- BaCu₂S₃ (space group Cmcm, orthorhombic): DFT (PBEsol) formation energy -0.82 eV per atom
- β-Si3N4 (space group P63/m), started as P63/m: TPSS (remark: doubtful: it includes the strain energy of another functional's geometry) formation energy -1.17 eV per atom [lab value: formation enthalpy -828 kJ/mol (powder, 298.15 K, fluorine combustion calorimetry)]
- GeSb₂Se₄ (space group I4̄m2, tetragonal): MACE-MPA-0 (machine-learned potential) (remark: without LO-TO splitting) highest zone-center phonon frequency 142 cm⁻¹
- GaAlAsSb (space group Pmm2), -3% biaxial strain in the (001) plane, other dimensions held: HSE06@PBE theoretical smallest direct gap 0.999 eV
- PtNiGeSi (space group Pmn2₁, orthorhombic): MACE-MPA-0 (machine-learned potential) shear modulus (Hill average) 54.06 GPa, Young's modulus (Hill average) 144.2 GPa
- WMoSi4 (space group P2), +1% biaxial strain in the (001) plane: DFT (PBEsol) volume 13.5 Å³ per atom
- orthorhombic ZnCl₂: vdW-DF-cx theoretical band gap 4.48 eV
- LaAl₂BO₆ (space group R32, rhombohedral): HSE06@PBE theoretical smallest direct gap 4.929 eV
- RuCu₃ (space group P6̄m2, hexagonal): WC density of states within about 0.2 eV of the Fermi level 0.772 states/eV per atom, mean Fermi velocity 4.450 10⁵ m/s
- wurtzite AlAs, (101̄0) plane strained biaxially by -1%: SevenNet-l3i5+D3(BJ) (machine-learned potential) lowest optical phonon at the zone centre (negative if imaginary) 69.83 cm⁻¹
- GePbCSn (space group Pmm2): rSCAN density of states within about 0.2 eV of the Fermi level 0.303 states/eV per atom, mean Fermi velocity 6.853 10⁵ m/s
- WC-type VN: DFT (PBE) density 6.263 g/cm³, mean distance to the nearest neighbour 2.063 Å, lattice constant a 2.741 Å, lattice constant c 2.647 Å, shortest distance from V to another atom 2.063 Å [lab value: VN (NaCl type, Fm-3m): density 6.102 g/cm³ (X-ray density)]
- NiAgCu₄Al₂ (space group R3m, rhombohedral), uniaxial strain ∥ [112̄0]: -0.8%: PET-OMat-S (machine-learned potential) volume 13.0 Å³ per atom
- Sn₂BiNbO₆ (space group Pmm2, orthorhombic): HSE06@PBE theoretical smallest direct gap 2.657 eV
- InGa4As2Sb3 (space group R3m), +3% biaxial strain in the (0001) plane: PET-OMat-S (machine-learned potential) volume 30.1 Å³ per atom
- LaLuAl2O6 (space group I-42m), +3% biaxial strain in the (001) plane, other dimensions held: DFT (PBE) energy relative to the unstrained cell 21.98 meV/atom, mean in-plane stress, positive in tension 10.13 GPa
- WO₃ (space group Im3̄, cubic), +5.4% [001]/[110] shear strain: DFT (PBE) mean distance to the nearest neighbour 1.917 Å, shortest distance from O to its first shell of neighbours 1.917 Å, longest distance from O to its first shell of neighbours 1.919 Å
- HgCdSSe (space group P3m1, trigonal): DFT (PBEsol) volume 26.9 Å³ per atom
- rutile SnO₂ (space group P4₂/mnm, tetragonal): DFT-LDA (remark: without LO-TO splitting) highest zone-center phonon frequency 755 cm⁻¹ [lab value: highest zone-centre phonon 782 cm⁻¹ (rutile, single crystal, B2g)]
- Ti₂CN (space group P3̄m1, trigonal): GFN1-xTB (tight binding) volume 9.6 Å³ per atom
- In2Ga3P5 (space group C2): GFN1-xTB (tight binding) volume 23.6 Å³ per atom
- In₂AlP₂As (space group Cm, monoclinic): DFT (PBEsol) (remark: doubtful) static dielectric constant 13.8
- CaSe₂ (space group I4/mmm, tetragonal): PBE0@PBE theoretical band gap 1.77 eV
- Dy₁₂Mn₂Co₃Pb (space group Immm, orthorhombic): DFT (PBE) lattice constant a 9.445 Å, lattice constant b 9.591 Å, lattice constant c 9.771 Å
- HfSn₃S₇Se, sheet, constrained to the TiSn₃S₇Se lattice: DFT (PBE) mean distance to the nearest neighbour 2.570 Å, height between the outermost atoms 3.159 Å, mean distance from the Hf site to its 6 nearest neighbours 2.596 Å
- theta-Al2O3 (space group C2/m), +1% uniaxial strain along [010], other dimensions held: PBE0 theoretical band gap 6.93 eV [lab value: unstrained Al2O3 (θ, C2/m): band gap 7.4 eV]
- RuAl₂ (space group I4/mmm, tetragonal), uniaxial strain ∥ [100]: -1%: DFT (PBEsol) volume 13.6 Å³ per atom
- ordered GaSe₀.₅S₀.₅, sheet, -1% uniaxial strain along the shortest lattice vector: DFT (PBE) (remark: doubtful) electron affinity 3.83 eV
- villiaumite (NaF), 8 GPa: HSEsol theoretical band gap 9.28 eV [lab value: NaF (NaCl structure, Fm-3m) at ambient pressure: band gap 12.0 eV (approximate value)]
- InSe, sheet: PBE0@PBE ionization potential 6.76 eV
- Co₆Ag (space group P3̄m1, trigonal): DFT (PBE) net magnetic moment 1.37 μB per atom
- Lu₂Ni₃Si₅ (space group Ibam, orthorhombic): DFT (PBE) formation energy -0.76 eV per atom